{"formula": "Ti", "sg": "Fm-3m", "measured": "Ti (P63/mmc): shear modulus 43.99 GPa (polycrystal, 293 K, resonant ultrasound spectroscopy); Ti (hcp, P63/mmc): Young's modulus 110 GPa", "xc": "DFT-PBE", "D(E) averaged from about 0.2 eV below to about 0.2 eV above E_F [states/eV per atom]": 1.736, "avg. Fermi velocity v_F [10⁵ m/s]": 3.345, "G_H [GPa]": 36.83, "Young's modulus E in the Hill approximation [GPa]": 99.16, "E − E_hcp [meV per atom]": 59.12}
{"formula": "orthorhombic SiSe2", "xc": "PBE+D3", "electron effective mass m* [m₀]": 0.71}
{"formula": "graphite (C)", "sg": "#194", "case": "ε_biax = +3% in the (0001) plane", "measured": "unstrained C (graphite, P63/mmc): highest zone-centre phonon 1588 cm⁻¹ (E2u intralayer mode, IR active, infrared reflectance)", "xc": "DFT (LDA)", "remark": "without LO-TO splitting", "ω_max(Γ) [cm⁻¹]": 1413}
{"formula": "WAs", "sg": "#109", "xc": "DFT-PBEsol", "atomic volume [Å³/atom]": 16.0}
{"formula": "BeAl2O4", "sg": "#62", "case": "+3.38% shear deformation between [001] and [100]", "measured": "unstrained BeAl2O4 (Pnma): band gap 9.0 eV (single crystal, 300 K, estimate from VUV reflection and luminescence excitation spectra)", "xc": "DFT-PBE", "calculated E_g [eV]": 6.10}
{"formula": "WSeTe", "case": "sheet, +2.25% uniaxial strain along a shortest lattice vector", "xc": "DFT-PBEsol", "softest optical mode frequency at q = 0 (negative if unstable) [cm⁻¹]": 138.7}
{"formula": "NaAgB2Se4", "sg": "I422", "case": "at 4 GPa", "xc": "PET-OMAD-S (machine-learned potential)", "atomic volume [Å³/atom]": 16.9}
{"formula": "CuInO2", "sg": "#194", "case": "lattice fixed to that of CuScO2", "xc": "PET-MAD-S 1.6 (machine-learned potential)", "G_H [GPa]": 24.28, "Young's modulus E in the Hill approximation [GPa]": 69.80, "C11 [GPa]": 225.6, "C12 [GPa]": 118.4, "C13 [GPa]": 169.3, "C33 [GPa]": 428.1}
{"formula": "B2 MgY", "sg": "#221", "measured": "C44 39 GPa", "xc": "DFT (r2SCAN)", "C44 [GPa]": 45.59, "isotropic Poisson ratio (VRH)": 0.243, "longitudinal wave speed c_L in a polycrystal [km/s]": 4.878, "transverse wave speed c_T in a polycrystalline solid [km/s]": 2.841, "θ_D from elastic constants [K]": 310.1}
{"formula": "Sn3MgO4", "sg": "#160", "xc": "DFT (LDA)", "ΔH_f [eV/atom]": -1.48}
{"formula": "In3PAs2", "sg": "#25", "case": "+2% biaxial strain in (001), no Poisson relaxation", "measured": "unstrained In3PAs2 (alloy, F-43m): band gap 0.7 eV (0 K, transmission edge and photoluminescence)", "xc": "hybrid DFT (HSE06)", "calculated E_g^dir [eV]": 0.386}
{"formula": "MgSnSeTe", "sg": "#187", "xc": "DFT (LDA)", "D(E) averaged from about 0.2 eV below to about 0.2 eV above E_F [states/eV per atom]": 0.538}